Calculated properties

CoVO4 (C2/m)
functional: r2SCAN+U shifted to the HSE06 gap
onset of direct absorption at 1 per μm: 3.32 eV
calculated onset above band gap: 0.05 eV
onset of direct absorption at 10 per μm: 3.58 eV
direct absorption at 589 nm: 0.00 per μm
efficiency of an ideal solar cell 0.5 μm thick by direct absorption: 2.1 %

KCaPmBr6 (P-31c)
functional: r2SCAN+rVV10
electron density of states mass: 8.0 m_e
effective density of conduction states at 300 K: 5.7e+20 per cm³
distance to the next conduction band: 0.00 eV
hole mass: 3.0 m_e
hole density of states mass: 6.7 m_e
effective density of valence states at 300 K: 4.4e+20 per cm³

Rb3WO3F3 (R3)
functional: DFT-r2SCAN
mean electron mass: 3.80 m_e

Ni2PdAsTe (P2_1/m)
functional: DFT-r2SCAN
remark: metallic, and in good metals electrons carry most of the heat
bulk over shear modulus: 2.38
longitudinal sound speed: 3.73 km/s
transverse sound speed: 1.93 km/s
mean sound speed: 2.17 km/s
Debye temperature: 252 K
minimum lattice thermal conductivity: 0.64 W/(m K)

MnS2 (P2_1/m)
functional: r2SCAN+rVV10
electrons per atom (filled shells, Mn 3d): 5.3
band centre from the valence band top (filled shells, Mn 3d): -3.69 eV
electrons per atom (filled shells, S 3p): 4.5
band centre from the valence band top (filled shells, S 3p): -3.32 eV

Cs2CuScI6 (Fm-3m)
functional: r2SCAN+rVV10
nearest neighbours (Cu–I): 2.85 Å
nearest neighbours (Sc–I): 2.89 Å
nearest neighbours (Cs–I): 4.06 Å

CaPd3Al5 (Cmcm)
functional: DFT-r2SCAN
volume: 18 Å³/atom

Cu6Zn3As4S12 (P1)
functional: DFT-r2SCAN
hole mass (at 5° from [111]): 0.45 m_e
hole mass (at 3° from [1−10]): 1.1 m_e
hole mass (at 7° from [11−1]): 1.8 m_e

Sr3NF3 (Pm-3m)
functional: DFT-r2SCAN
bulk over shear modulus: 1.54
longitudinal sound speed: 5.44 km/s
transverse sound speed: 3.21 km/s
mean sound speed: 3.56 km/s
Debye temperature: 394 K
minimum lattice thermal conductivity: 0.91 W/(m K)

Tl2Ag2UTe4 (C2/m)
functional: r2SCAN+rVV10 shifted to the HSE06 gap
refractive index at 589 nm (at 18° from c): 3.66
refractive index at 589 nm (at 44° from a): 3.81
refractive index at 589 nm (at 21° from b): 3.83

IrPd2Ga2 (Cmmm)
functional: DFT-r2SCAN
colour CIELAB (L*): 75
colour CIELAB (a*): 1
colour CIELAB (b*): 7
colour CIELAB (C*): 7

Ru2Ir (Cm)
functional: DFT-r2SCAN
calculated band gap: 0.0 eV

Nb5Ru6Cu (Immm)
functional: DFT-r2SCAN
states at the Fermi level: 0.63 per eV per atom

GeTe (R-3m)
functional: r2SCAN+rVV10
volume: 28 Å³/atom
observed: GeTe (Fm-3m): volume = 27.27 Å³/atom (diffraction)

Y3RhIn5 (P-62m)
functional: DFT-r2SCAN
states at the Fermi level per eV per atom of its element (Y 4d): 0.45
states at the Fermi level per eV per atom of its element (Rh 4d): 0.23
states at the Fermi level per eV per atom of its element (In 5s): 0.022
states at the Fermi level per eV per atom of its element (In 5p): 0.21

C9H14Cl4 (P-1)
functional: r2SCAN+rVV10
energy of formation: -0.2 eV/atom